Computed values

CHGNet 0.3.0 (machine-learned potential) gives hexagonal MnZn3 (P63/mmc) (uniaxial [1-100] strain of -1%) a strain-induced change in total energy of 0.129 meV per atom and a longitudinal stress in uniaxial tension (+) or compression (−) of -0.320 GPa.
r2SCAN+SOC predicts that Cu3Au-type PaIr3 has a calculated energy band gap of 0.0 eV.
PBEsol predicts that CdZn5SeTe5 (P3m1) (+0.8% biaxial strain in the (11-20) plane) has a lattice constant a of 4.292 Å, a lattice parameter c of 21.37 Å, a density ρ of 5.673 g/cc, an average nearest-neighbor distance of 2.606 Å, a shortest bond length from Cd to its first coordination sphere of 2.751 Å and a longest Cd–neighbour distance in the first coordination sphere of 2.797 Å.
GFN1-xTB (tight binding) gives orthorhombic InB7N8 (Amm2) (under 1 GPa) (remark: doubtful: it relaxed to a cell whose proportions differ from the given one's by over 8%) a volume per atom of 11 Å³/atom.
PET-OMat-S (machine-learned potential) gives monoclinic PtNiGeSi (Pm) a formation energy from the elements of -0.5 eV per atom.
PBEsol predicts that WMoN2 (P-3m1) (+3.6% biaxial strain in the (0001) plane, other dimensions held) has a density of electronic states g(E) within roughly 0.2 eV on either side of the Fermi level of 0.469 states/eV per atom, a ⟨vF⟩ of 6.869 10⁵ m/s, a strain-induced change in total energy of 61.47 meV per atom and an average in-plane normal stress (+ tensile, − compressive) of 26.26 GPa.
PBEsol predicts that cubic CdSn3O4 (Pm-3m) (remark: without LO-TO splitting) has a top zone-centre optical mode of 178 cm⁻¹.
As measured, GaP (wurtzite, P63mc) has a band gap of 2.13 eV (nanostructure, 4 K). HSE06@PBE predicts that hexagonal gallium(III) phosphide ((11-20) in-plane biaxial strain of +4.5%, no out-of-plane cell relaxation) has a calculated min. direct gap of 1.712 eV.
In experiments on unstrained TiO2 (anatase, I41/amd), the smallest direct gap is 3.5 eV. PBEsol gives trigonal titania (TiO2) (P3221) (-2.4% (11-20) biaxial strain) a calculated min. direct gap of 3.538 eV.
r2SCAN gives trigonal NbNBr (P-3m1) a density of electronic states g(E) within roughly 0.4 eV on either side of the Fermi level of 0.545 states/eV per atom.
PBE+U gives cubic MgEu4Pt (F-43m) a lattice constant a of 14.93 Å.
PBEsol predicts that a two-dimensional crystal of HfSnSe2Te2 (remark: doubtful) has a density of electronic states g(E) within roughly 0.2 eV on either side of the Fermi level of 0.197 states/eV per atom.